- Ga3P2As [Imm2]: PBE+D3(BJ) bulk elastic modulus 79 GPa
- NaCuB2Te4 [I422]: PET-OMat-S (machine-learned potential) volume per atom 22 Å³ per atom
- ordered In0.5Ga0.5Se, nanosheet, biaxially strained in plane by +4.8%: DFT-PBE EA 5.0 eV
- spinel CuCr2Se4, ε_[001] = -0.8%, uniaxial: CHGNet 0.3.0 (machine-learned potential) volume per atom 20 Å³ per atom; vs experiment: unstrained CuCr2Se4 (Fd-3m): volume 19.72 Å³/atom (293 K, diffraction)
- ZrOS [P213]: DFT-PBE volume per atom 16 Å³ per atom; vs experiment: volume 15.40 Å³/atom (diffraction)
- In3P2As [Imm2]: DFT-PBE lowest Γ-point phonon frequency excluding acoustic modes (imaginary reported as negative) 56.65 cm^-1
- ZrSnSe4 [P-4m2]: SevenNet-l3i5 (machine-learned potential) lowest Γ-point phonon frequency excluding acoustic modes (imaginary reported as negative) 40.74 cm^-1
- Pb3S2Se [I4/mmm]: DFT-PBEsol harmonic mean of the directional hole effective masses 0.135 m_0
- ordered Mg0.5Zn0.5O [Pmmn], +3.6% axial strain along [001] at fixed cross-section: DFT-PBE strain-induced change in total energy 10.31 meV per atom, axial stress under uniaxial loading (tensile positive) 9.265 GPa, harmonic mean of the directional hole effective masses 1.311 m_0
- Mg6CdZnSe8 [Cmmm], -0.5% biaxial strain in the (100) plane: DFT (LDA) cell parameter a 7.666 angstrom, length of lattice vector b 21.56 angstrom, c 3.790 angstrom, D_calc 5.065 g/cm^3, average nearest-neighbor distance 2.674 angstrom, distance from zinc to the closest atom in its first coordination shell 2.605 angstrom
- CdS [P63mc], ε_[0001] = -0.75%, uniaxial: DFT-PBEsol cell parameter a 4.124 angstrom, c 26.65 angstrom, D_calc 4.888 g/cm^3, average nearest-neighbor distance 2.516 angstrom, distance from sulfur to the closest atom in its first coordination shell 2.516 angstrom, maximum distance from S to its first-shell neighbors 2.518 angstrom; vs experiment: unstrained CdS (phase not stated): density 4.82 g/cm³ (single crystal, hexagonal, class 6mm)
- Hf2ZrTiO8 [C222]: HSE03 computed direct gap Eg,dir 4.286 eV